BaBAsO5 (space group P3121) by HSE06 → calculated minimum direct band gap 5.87 eV, density 4.56 g/cm³, ΔE vs. competing phases -24 meV/atom
La3NbO7 (space group Cmcm) by HSE06 → calculated minimum direct band gap 4.60 eV, density 6.30 g/cm³, ΔE vs. competing phases 6 meV/atom
Cu2SrSiSe4 (space group I222) by HSE06 → calculated minimum direct band gap 1.30 eV
double perovskite TaScSr2O6 (space group P21/c) by HSE06 → calculated minimum direct band gap 5.16 eV, calculated energy gap including spin-orbit interaction 5.06 eV
Ta2CaLiO6F (space group Imma) by HSE06 → calculated minimum direct band gap 5.70 eV
CoK6S4 (space group P63mc) by HSE06 → calculated minimum direct band gap 2.85 eV
CaGeTe2 (space group Pm) by HSE06 → calculated minimum direct band gap 1.41 eV
SrPa2O6 (space group P-3m1) by HSE06 → calculated minimum direct band gap 4.91 eV
2H-gallium(II) sulfide by HSE06 → calculated minimum direct band gap 2.61 eV [measured: smallest direct gap = 2.92 eV (modulated reflectance at room temperature)]
Sr2Pb2CuFeO6 (space group Pnc2) by r2SCAN+U → calculated minimum direct band gap 2.16 eV
LaCsS2 (space group R-3m) by HSE06 → calculated minimum direct band gap 3.57 eV
Ca2TeCl2 (space group R-3m) by HSE06+D3 → calculated minimum direct band gap 3.90 eV, density 3.28 g/cm³, ΔE vs. competing phases 56 meV/atom